Calculated properties

Experiment gives MnCo2Ge (Fm-3m) an ordered moment of 3.25 μB (for Mn, XMCD). MnCo2Ge (space group Fm-3m) was studied in PW91, where its mean density of states in a window of roughly ±0.2 eV centred on E_F equals 0.308 states/eV per atom, its avg. Fermi velocity v_F equals 5.249 10⁵ m/s, its near-E_F spin polarization equals 98.63 % and its maximum spin magnetic moment on a single atom equals 2.957 μ_B.
Within PW91, In3Au (space group C2/m) (biaxially strained by -0.75% in the (001) plane) is found to have a mean density of states in a window of roughly ±0.2 eV centred on E_F of 0.439 states/eV per atom and an average in-plane stress (tensile positive) of -0.331 GPa.
PdNi (space group R-3m) was studied in PBE, where its mean density of states in a window of roughly ±0.2 eV centred on E_F equals 1.526 states/eV per atom, its avg. Fermi velocity v_F equals 2.999 10⁵ m/s, its near-E_F spin polarization equals -76.83 % and its maximum spin magnetic moment on a single atom equals 0.837 μ_B.
Within LDA, Fe (space group Fm-3m) is found to have a mean density of states in a window of roughly ±0.2 eV centred on E_F of 1.540 states/eV per atom and an avg. Fermi velocity v_F of 3.949 10⁵ m/s.
Within LDA, NbTa2TiN4 (space group R3m) (pressure: 2 GPa) is found to have a mean density of states in a window of roughly ±0.2 eV centred on E_F of 0.432 states/eV per atom.
Within PBEsol, TiNaNI (space group R3m) is found to have a mean density of states in a window of roughly ±0.2 eV centred on E_F of 0.441 states/eV per atom, an avg. Fermi velocity v_F of 1.861 10⁵ m/s, a near-E_F spin polarization of 9.93 % and a maximum spin magnetic moment on a single atom of 0.512 μ_B.
CuO (space group P4_2/mmc) (biaxially strained by +1.6% in the (001) plane) was studied in PBEsol, where its mean density of states in a window of roughly ±0.2 eV centred on E_F equals 0.543 states/eV per atom and its avg. Fermi velocity v_F equals 3.061 10⁵ m/s.
NiPtMo2Si4 (space group Pm) (in the unit cell of Ti2PtNiSi4) was studied in revPBE, where its mean density of states in a window of roughly ±0.2 eV centred on E_F equals 0.780 states/eV per atom.